| Compound | Symmetry | System | experimental value | Functional | Remark | Calculated energy gap [eV] |
|---|---|---|---|---|---|---|
| B-tantalum(V) oxide | - | - | Ta2O5 (phase not stated): band gap = 4.2 eV (300 K) | r2SCAN0 | - | 5.71 |
| Mg2GaAl3O8 | R3m | -1.2% biaxial strain parallel to (10-10) | - | GW (G₀W₀@r2SCAN) | - | 6.80 |
| Tl2YBiS4 | P2/m | P2/m configuration, 46% heteroatomic pairs | - | DFT-PBEsol | - | 0.58 |
| Ti7AlN2 | Fm-3m | - | - | PBEsol+SOC | - | 0.00 |
| WMoSSe3 | Pm | - | - | GFN1-xTB (tight binding) | doubtful: it relaxed to a cell whose proportions differ from the given one's by over 8% | 1.26 |
| Ti3S4Se2 | P3m1 | at the lattice parameters of W3S4Se2 | - | vdW-DF2 | - | 0.00 |
| C15H15N3O2 | P-1 | at 4 gigapascals | - | HSE06+D3(BJ) | - | 1.69 |
| C17Fe5NiO16 | P-1 | - | - | r2SCAN+rVV10 | doubtful: the cell isn't fully relaxed | 1.81 |
| ordered Zr0.5Ti0.5O2 | Pmmm | under uniaxial strain of +2.4% in the [010] direction | unstrained Zr0.5Ti0.5O2 (alloy, Pbcn): band gap = 3.65 eV (diffuse reflectance at room temperature) | DFT (LDA) | - | 1.77 |
| HfZrTi2O8 | Cm | -2.4% biaxial strain in (001), no Poisson relaxation | - | GLLB-SC | - | 5.13 |
| sodium metathioantimonite | C2/m | +3% biaxial strain parallel to (001) | NaSbS2 (C2/c): optical gap = 1.73 eV (at room temperature, by diffuse reflectance, on a powder) | DFT-r2SCAN | - | 0.61 |
| SrAuAs | P-6m2 | +2.4% biaxial strain in the (0001) plane | - | v2-sregTM | - | 0.00 |
| In7GaSe4S4 | P3m1 | -3% biaxial strain parallel to (0001) | - | HSE06+D3(BJ) | - | 1.94 |
| C3H3BrN2O3 | P2_1/m | +0.5% biaxial strain parallel to (100) | - | HSE06+D3 | - | 4.32 |
| SrMg3PbN4 | Cm | under uniaxial strain of -3% in the [001] direction | - | DFT-HSE06 | - | 1.30 |
| BaRhBiO6 | P-31c | - | - | DFT-HSE06 | - | 1.30 |